Simulation summary

Q: What does HSE06 give for SnInLiTe3Se (space group P1)?
A: The volume per atom is 33.6 A^3/atom.

Task: estimate the r2SCAN result for CsBC (space group P63/mmc).
Answer: volume per atom 15.2 A^3/atom

Q: What does GFN1-xTB (tight binding) give for fcc copper (ε_[110] = -1%, uniaxial)?
A: The volume per atom is 13.9 A^3/atom.
Measurements on unstrained Cu (Fm-3m) find a volume of 11.58 Å³/atom (diffraction).

Task: estimate the PET-MAD-S 1.6 (machine-learned potential) result for AuV4SiC2 (space group P-6m2).
Answer: volume per atom 11.7 A^3/atom

Q: What does BEEF-vdW give for BeLiAs (space group P6_3mc)?
A: The volume per atom is 13.5 A^3/atom.
As measured, BeLiAs (P4/nmm) has a volume of 14.57 Å³/atom (diffraction).

Q: What does SevenNet-l3i5 (machine-learned potential) give for ordered Ga0.5Al0.5N (space group Cm)?
A: The volume per atom is 11.2 A^3/atom.

Task: estimate the PBEsol result for AlIn2Ir3 (space group P4/mmm) (biaxially strained by +2.4% in the (001) plane).
Answer: volume per atom 15.8 A^3/atom

Q: What does GFN1-xTB (tight binding) give for ordered Ga0.8Al0.2N (space group I-4m2)?
A: The volume per atom is 12.8 A^3/atom.

Q: What does PBEsol give for SnLa2CaC (space group P4/mmm)?
A: The volume per atom is 26.3 A^3/atom.

Task: estimate the MACE-MPA-0 (machine-learned potential) result for GaIn3P2Sb2 (space group C2) (biaxially strained by +3% in the (100) plane).
Answer: volume per atom 29.8 A^3/atom

Q: What does r2SCAN+rVV10 give for CrTa5 (space group C2/m) (ε_[001] = +2%, uniaxial)?
A: The volume per atom is 17.0 A^3/atom.

Q: What does HSE06 give for In2Si2O7 (indium disilicate) (space group C2/m) (ε_[001] = +1%, uniaxial)?
A: The volume per atom is 12.0 A^3/atom.
When unstrained In2Si2O7 (C2/m) is measured, the volume is 11.89 Å³/atom (300 K, diffraction).

Task: estimate the HSE06 result for Y2Se3 (yttrium sesquiselenide) (space group R-3c).
Answer: volume per atom 28.8 A^3/atom

Q: What does r2SCAN+rVV10 give for Cd5PbSe6 (space group C2/m)?
A: The volume per atom is 23.6 A^3/atom.

Q: What does HSE06 give for BiLuO4 (space group P2/c) (remark: doubtful)?
A: The volume per atom is 12.6 A^3/atom.

Task: estimate the LDA result for RhPd (space group P3m1).
Answer: volume per atom 13.7 A^3/atom

Task: estimate the PBEsol result for Pt2OsV (space group P4/mmm).
Answer: volume per atom 14.1 A^3/atom

Task: estimate the PET-OMAD-S (machine-learned potential) result for Pd2PtTi (space group P4/mmm).
Answer: volume per atom 14.6 A^3/atom

Task: estimate the PBEsol result for Cu2Al5 (space group C2/m).
Answer: volume per atom 14.6 A^3/atom

Q: What does HSE06 give for Fe2Ir2CaSrGe4 (space group C222)?
A: The volume per atom is 18.4 A^3/atom.

Task: estimate the r2SCAN result for Ga3Zn3Hf (space group R-3m).
Answer: volume per atom 17.7 A^3/atom

Task: estimate the MS-B86bl result for Sn2C (space group I-4m2).
Answer: volume per atom 22.0 A^3/atom

Q: What does MACE-MPA-0+D3(BJ) (machine-learned potential) give for OsThH6 (space group R-3m)?
A: The volume per atom is 8.4 A^3/atom.

Task: estimate the r2SCAN+rVV10 result for Ti4Cr4C3N (space group I4mm).
Answer: volume per atom 10.6 A^3/atom